Simulation summary

formula; symmetry; functional; result; measured
tetragonal La2PdPt4Si3; P-4m2, #115; r2SCAN meta-GGA; "imaginary part of the interband dielectric function at 3 eV 10; imaginary part of the interband dielectric function at 5 eV 8.6"; -
tetragonal AgFeS2; I-42d, #122; HSE06 hybrid DFT; calculated VBM–CBM gap 1.88 eV; AgFeS2 (I-42d): band gap = 0.88 eV (nanostructure, optical measurements on nanowire ensembles)